DFT results

1. ZrSi2O6 in C2, no. 5, +1% [100] uniaxial strain: RPBE (remark: doubtful) mean electron mass 1.23 electron masses
2. zinc-blende SiGe in F-43m, +1.12% shear strain between [110] and [001]: GFN1-xTB (tight binding) energy relative to the unstrained cell 0.502 meV/atom, shear stress 0.540 GPa
3. Ni8Co12B6Sb3 in Fm-3m, no. 225: PBE net moment 0.47 μB per atom
4. AlTi2Co in R3m, no. 160: PBE calculated band gap 0.00 eV
5. TlCsF3 in Fm-3m, no. 225, +1.6% biaxial strain in (110), no Poisson relaxation: AM05 calculated band gap 2.31 eV
6. Ni in Fm-3m, spins alternating (001) planes: PBE net moment 0.00 μB per atom [measured: Ni (fcc, Fm-3m): saturation moment per atom = 0.6 μB]
7. Co6K2O7 in Pnnm, no. 58: r²SCAN net moment 0.00 μB per atom
8. S in P3121: r²SCAN volume 27.4 Å³ per atom [measured: S (Fddd): volume = 25.78 Å³/atom (diffraction)]
9. Mo2W2BP in P2_1, no. 4, uniaxially strained by +1.5% along [100], zero transverse strain: r²SCAN density of states within about 0.4 eV of the Fermi level 0.503 states/eV per atom, energy relative to the unstrained cell 4.601 meV/atom, uniaxial stress, positive in tension 6.936 GPa
10. AgO4I in I-42m, no. 121, (001) biaxial strain, ε = +2.4%: PBE+D3 volume 17.1 Å³ per atom [measured: unstrained AgO4I (I41/a): volume = 14.51 Å³/atom (diffraction)]
11. BiNiCu2 in Fm-3m, no. 225: r²SCAN+rVV10 density of states within about 0.2 eV of the Fermi level 0.366 states/eV per atom, mean Fermi velocity 6.149 10⁵ m/s
12. BiAgPCl, isolated sheet, biaxial strain ε_∥ = +1%: HSEsol (remark: doubtful) electron affinity 3.42 eV
13. CrNbO4 in Cmmm: HSE06 net moment 0.50 μB per atom
14. TaCrMoC3 in P3m1, +2% biaxial strain in the (0001) plane, other dimensions held: MACE-MPA-0 (machine-learned potential) energy relative to the unstrained cell 16.02 meV/atom, mean in-plane stress, positive in tension 12.03 GPa
15. purple plague (Al2Au), external pressure of 20 GPa: PBEsol density of states within about 0.2 eV of the Fermi level 0.281 states/eV per atom, mean Fermi velocity 11.07 10⁵ m/s, Drude plasma energy (mean over directions) 7.916 eV, resistivity times mean free path, ρλ (mean over directions) 9.452 10⁻¹⁶ Ω m²
16. Li3PbC2 in Imm2: PBE density of states within about 0.4 eV of the Fermi level 0.246 states/eV per atom
17. AlScN2 in R-3m, no. 166, uniaxially strained by +3% along [11-20], zero transverse strain: PET-OMat-S (machine-learned potential) energy relative to the unstrained cell 11.45 meV/atom, uniaxial stress, positive in tension 11.89 GPa
18. Ga2InScO6 in R3, no. 146: PBEsol volume 10.9 Å³ per atom
19. orthorhombic BaGeO3: PBEsol+D3 calculated band gap 3.67 eV
20. CaSc2NbO6 in R32: PBE energy of formation -2.92 eV per atom
21. NbTaK2O6 in Pm, no. 6, (001) biaxial strain, ε = -3%: PBE hole mass (harmonic mean over directions) 1.443 m_e
22. Sn2Li2C3 in R3m, no. 160, (0001) biaxial strain, ε = -0.8%: r²SCAN density of states within about 0.2 eV of the Fermi level 0.292 states/eV per atom
23. W3ZrSi4 in Pmm2, no. 25: PBEsol lattice constant a 3.093 Å, lattice constant b 7.660 Å, lattice constant c 5.176 Å, density 10.23 g/cm³, mean distance to the nearest neighbour 2.547 Å, shortest distance from W to its first shell of neighbours 2.489 Å
24. monoclinic HfO2 in P21/c: HSE06+D3(BJ) calculated band gap 5.65 eV [measured: band gap = 5.7 eV (monoclinic)]
25. ZnHgCdTe3 in Cc, no. 9: Stillinger-Weber (force field) shear modulus (Hill average) 17.84 GPa, Young's modulus (Hill average) 47.33 GPa, highest zone-centre vibration of the computed cell 259.4 cm⁻¹, energy relative to the Cm order with 71% unlike pairs -0.032 meV/atom, Poisson's ratio (Hill average) 0.327, longitudinal speed of sound in a polycrystal 3.240 km/s
26. Mg2Zn3O5 in Cm: SevenNet-l3i5 (machine-learned potential) volume 12.3 Å³ per atom
27. CrZrHfN3 in Imm2, no. 44: SevenNet-l3i5 (machine-learned potential) bulk modulus 219 GPa
28. Pd3Ru3Sc2C2 in P-4m2, no. 115: r²SCAN calculated band gap 0.00 eV
29. GaVCGe in P3m1, at 1.5 GPa: PBEsol (remark: doubtful) lattice constant a 3.191 Å, lattice constant c 13.86 Å
30. NbTaAg2O6 in R-3, no. 148: PBE calculated smallest direct gap 1.514 eV
31. InAl3N4 in Pmn21: SevenNet-l3i5 (machine-learned potential) volume 11.8 Å³ per atom
32. AgLaOS in I-4m2, no. 119, lattice parameters set to ErAgOS values: PBE mean distance to the nearest neighbour 2.499 Å, mean distance from the La site to its first shell of neighbours 2.610 Å